Simulation summary

W2Mo2S2Te5Se (Cm) by r²SCAN+D3(BJ) → mean atomic volume 23.5 Å³ per atom
V3MoGe8 (Immm) by PBEsol → mean atomic volume 14.5 Å³ per atom
Ni10InSn5 (Immm) by r2SCAN → mean atomic volume 14.0 Å³ per atom
Sr3SiS (Imma) by PBEsol → mean atomic volume 33.1 Å³ per atom
KGeH3 (germylpotassium) (P21/m) by PET-OMAD-S (machine-learned potential) → mean atomic volume 16.2 Å³ per atom
Ba4Zn2AgAl (Pmm2) by PBEsol → mean atomic volume 33.9 Å³ per atom
TiRu2NiAl2 (P4mm) by r2SCAN → mean atomic volume 13.3 Å³ per atom
V2PdNi (Cmmm) by PBEsol → mean atomic volume 12.5 Å³ per atom
La2Rh2In3 (C2/m) by r2SCAN → mean atomic volume 23.4 Å³ per atom
Ba3ScO (Pm-3m) by N12 → mean atomic volume 34.2 Å³ per atom
CaLa2RhO6 (R-3) by PBEsol → mean atomic volume 13.4 Å³ per atom
Mo2Ru3Ni (Cm) by SevenNet-0 (machine-learned potential) → mean atomic volume 14.0 Å³ per atom
Ga2AlBAs4 (Cm) by PET-OMat-S (machine-learned potential) → mean atomic volume 21.0 Å³ per atom
VSn2 (P6422) by PET-OMat-S (machine-learned potential) → mean atomic volume 19.8 Å³ per atom [lab value: VSn2 (Fddd): volume = 20.24 Å³/atom (diffraction)]
PtCoAl3 (P21/m) by SG4 → mean atomic volume 14.6 Å³ per atom
RuBC (Amm2) by MACE-MPA-0 (machine-learned potential) → mean atomic volume 9.2 Å³ per atom
Sc2Cu2In (P4/mbm) by PET-OMAD-S (machine-learned potential) → mean atomic volume 17.4 Å³ per atom
Nb2WSe4S2 (Cm) by rVV10 → mean atomic volume 21.7 Å³ per atom
Ti4AgAu5 (Cmmm) by PBEsol → mean atomic volume 16.5 Å³ per atom
HfNiGa (P-62m) by PBEsol → mean atomic volume 14.9 Å³ per atom
SrLaCuTe3 (P21/m) by PET-OMat-S (machine-learned potential) → mean atomic volume 33.6 Å³ per atom
AgBC4P2N2 (Cmm2) by PET-MAD-S 1.6 (machine-learned potential) → mean atomic volume 22.5 Å³ per atom
CuAg3V4O12 (Immm) by r2SCAN → mean atomic volume 10.1 Å³ per atom
Ba5ZnCd5 (Amm2) by PET-OMat-S (machine-learned potential) → mean atomic volume 36.6 Å³ per atom